r2SCAN meta-GGA run on Sc2C (R-3m) finished: lattice constant a = 3.335 Å, lattice constant c = 16.55 Å, density = 3.184 g/cm³, mean distance to the nearest neighbour = 2.285 Å, mean distance from Sc to its 3 nearest neighbours = 2.285 Å [experimental value: a = 3.337, c = 16.346 Å (295 K, powder X-ray diffraction)]
HSE06+D3(BJ) run on ordered GeS0.5Se1.5 (Cm), biaxial ε_∥ = -1.2%, (001) plane finished: calculated smallest direct gap = 2.166 eV, energy relative to the unstrained cell = 1.706 meV/atom, mean in-plane stress, positive in tension = -0.869 GPa